DFT results

DFT-r2SCAN run on NaLiY2O4 (space group #51) finished: volume = 13.1 Å³/atom
r2SCAN+U run on NaV2F6 (space group #136) finished: volume = 12.3 Å³/atom
r2SCAN+U run on CuZnTi2O6 (space group #7) finished: volume = 10.2 Å³/atom
PBE+U run on NiVO4 (space group #63) finished: volume = 12.2 Å³/atom
r2SCAN+U run on ZnMn3O4 (space group #156) finished: volume = 12.9 Å³/atom
r2SCAN+U run on LiNi2FeO4 (space group I-4m2) finished: volume = 8.9 Å³/atom
vdW-DF-cx run on Pb2ZrTiO6 (space group #160) finished: volume = 13.3 Å³/atom
DFT-PBE run on CuCr2O7 (space group #15) finished: volume = 20.7 Å³/atom
r2SCANh run on LuCd2NbO6 (space group #146) finished: volume = 13.1 Å³/atom
r2SCAN+U run on LaMn2AsF4 (space group #160) finished: volume = 20.2 Å³/atom
DFT-r2SCAN run on CsGeH3 (space group P21/m) finished: volume = 21.8 Å³/atom
DFT-r2SCAN run on cubic NiAs2 finished: volume = 15.8 Å³/atom [lab value: volume = 16.01 Å³/atom (diffraction)]
DFT-PBE run on HfGa3 (space group #221) finished: volume = 17.4 Å³/atom [lab value: HfGa3 (I4/mmm): volume = 17.01 Å³/atom (diffraction)]
DFT-r2SCAN run on YCoSi (space group #62) finished: volume = 16.8 Å³/atom
DFT-r2SCAN run on RbMn2P2H (space group #107) finished: volume = 19.3 Å³/atom
DFT-HSE06 run on CaCuSF (space group P4/nmm) finished: volume = 15.3 Å³/atom
DFT-r2SCAN run on Cs2SeF6 (space group #225) finished: volume = 21.0 Å³/atom
r2SCAN+U+rVV10 run on Ca2FeSeCl4 (space group #2) finished: volume = 26.7 Å³/atom
r2SCAN+rVV10 run on FeIBrF (space group #105) finished: volume = 24.5 Å³/atom
DFT-PBE run on CsLiPt (space group #194) finished: volume = 29.6 Å³/atom
DFT-r2SCAN run on Cu2GeO4 (space group #129) finished: volume = 12.3 Å³/atom
DFT-r2SCAN run on Nb2C2H (space group P63/mmc) finished: volume = 9.4 Å³/atom
DFT-r2SCAN run on SrCo2P2N (space group I4/mmm) finished: volume = 13.4 Å³/atom
vdW-DF-cx run on PbFCl-type CaIF finished: volume = 23.6 Å³/atom